DFT results

We ran r2SCAN meta-GGA on a (110)-oriented CrGa4 surface (Im-3m) (NM calculation) and found that its surface energy γ is 1.59 J m-2. We ran r2SCAN meta-GGA on a (311)-oriented K4SnO surface (F-43m) and found that its surface energy γ is 0.12 J m-2. When Er7Os4Ag3 (P4/mmm) is calculated with r2SCAN meta-GGA (remark: 4f levels left out), the computed E_g is 0.00 eV. We ran r2SCAN meta-GGA on PbTeO3 (P41) and found that its enthalpy of formation is -1.22 eV atom⁻¹. When AlRhO2 (R-3m) is calculated with r2SCAN meta-GGA (remark: the magnetic order is undecided), the total magnetic moment per atom is 0.10 μ_B/atom. When La2NiHfO6 (P21/c) is calculated with r2SCAN+U, the total magnetic moment per atom is 0.00 μ_B/atom. We ran the study of doping limits (r2SCAN, against HSE06's band edges) on Li2Mg5Ga4Te12 (I-4) and found that its E_pin(p-type) − E_VBM is 0.84 eV, its n-type doping limit below the CBM is 0.84 eV and its lower of the two doping limits, each measured into the gap from its band edge is 0.84 eV. In experiments on Nb3Ge (Pm-3n), the volume is 17.25 Å³/atom (diffraction). When Nb3Ge (P4/mmm) is calculated with r2SCAN meta-GGA, the volume per atom is 17.3 Å^3/atom. We ran r2SCAN meta-GGA on L12 ZrIr3 (Pm-3m) and found that its square root of the Fermi-surface average of v_F² is 6.04 10⁵ m/s, its a-axis plasma frequency is 6.13 eV, its ω_p,b is 6.13 eV and its plasma frequency for light polarized along c is 6.13 eV. When Cs2Ba25Ti2O28 (P4mm) is calculated with r2SCAN+rVV10, the total magnetic moment per atom is 0.00 μ_B/atom. When Rb2SrHfO4 (P2/c) is calculated with a fit to the RPA's screening (on r2SCAN's bands), the range-separation parameter μ is 1.39 Å⁻¹. When Ba4AsTe2Br (R-3m) is calculated with r2SCAN+rVV10, the enthalpy of formation is -1.89 eV atom⁻¹. We ran r2SCAN meta-GGA on CsYRu4Ge2As2 (P4/mmm) and found that its average surface energy of the equilibrium crystal shape is 0.69 J m-2, its surface area fraction of the dominant form on the equilibrium crystal shape is 66 %, its particle flatness (Wulff model) is 4.02, its elongation of the Wulff polyhedron is 1, its sphericity of the equilibrium crystal shape is 0.68 and its formation energy ΔE_f for a 5 nm crystallite is -0.457 eV atom⁻¹. We ran r2SCAN+rVV10 on Ge3Se4Br4 (P-42m) and found that its enthalpy of formation is -0.42 eV atom⁻¹. When Pt3Sn4Se4 (P1) is calculated with r2SCAN+rVV10, the bulk modulus B is 74 GPa. When a (001)-oriented Pd2Cd3 surface (Immm) (sites: 1) is calculated with RPA, on RPBE's structures (remark: relaxed again to a volume 10% larger than its try's), the H adsorption energy (RPA) is 0.48 eV. When MnUO4 (Pbcn) is calculated with r2SCAN meta-GGA, the maximum local magnetic moment is 3.22 μB, the volume magnetization μ_0M is 0.78 T and the energy of the lowest non-ferromagnetic order relative to the ferromagnetic state is 5 meV per magnetic atom. When Sc6Pd16Si7 (Fm-3m) is calculated with r2SCAN meta-GGA, the density is 8.00 g/cm^3, the signed distance to the hull of all other phases (positive above) is 17 meV atom⁻¹, the E_coh per atom is 5.12 eV atom⁻¹ and the electronic DOS g(E_F) is 0.55 per eV per atom. We ran HSE06 hybrid DFT on H2SiCO (Pnma) and found that its computed E_g is 6.09 eV. When Hf3SnO2(AsO4)4 (C2/m) is calculated with HSE06 hybrid DFT, the computed E_g is 4.96 eV. When dreyerite (BiVO4) is calculated with HSE06 hybrid DFT, the computed E_g is 3.87 eV. When YBi3(AsO4)4 (P-4) is calculated with r2SCAN+rVV10, the G-modulus is 55 GPa and the modulus of elasticity is 147 GPa. When KTi3N4 (R-3m) is calculated with DFT (PBEsol), the computed E_g is 0.00 eV. When the neutral V_O defect in Sr2LuNbO6 (P21/c) (oxygen chemical potential at its upper limit) is calculated with r2SCAN meta-GGA, the ΔE_f is 6.86 eV. We ran r2SCAN+rVV10 on Cs5RbPtTe2 (Pnma) and found that its total magnetic moment per atom is 0.00 μ_B/atom. When ordered WTeSe0.5S0.5 (P-1) is calculated with r2SCAN+rVV10, the G-modulus is 32 GPa and the modulus of elasticity is 79 GPa. When CuB2O4 (P21/c) is calculated with r2SCAN meta-GGA, the G-modulus is 58 GPa and the modulus of elasticity is 143 GPa. We ran r2SCAN+rVV10 on Sc31As10S30 (P-1) and found that its bulk modulus B is 70 GPa. When a (100)-oriented trirutile MgTa2O6 surface (slab: large) is calculated with the study of adsorption in HSE06+D4 (starting from r2SCAN's structures), the HSE06-D4 adsorption energy of OH is 1.51 eV. We ran r2SCAN meta-GGA on Tl3BiSe3 (R3m) and found that its enthalpy of formation is -0.43 eV atom⁻¹. When a (110)-oriented LaCoSn2 surface (Cmcm) is calculated with r2SCAN meta-GGA, the surface energy γ is 0.92 J m-2. We ran r2SCAN+rVV10 on Cs2HfI4Br2 (Imm2) and found that its density is 5.03 g/cm^3, its signed distance to the hull of all other phases (positive above) is 9 meV atom⁻¹ and its E_coh per atom is 3.50 eV atom⁻¹.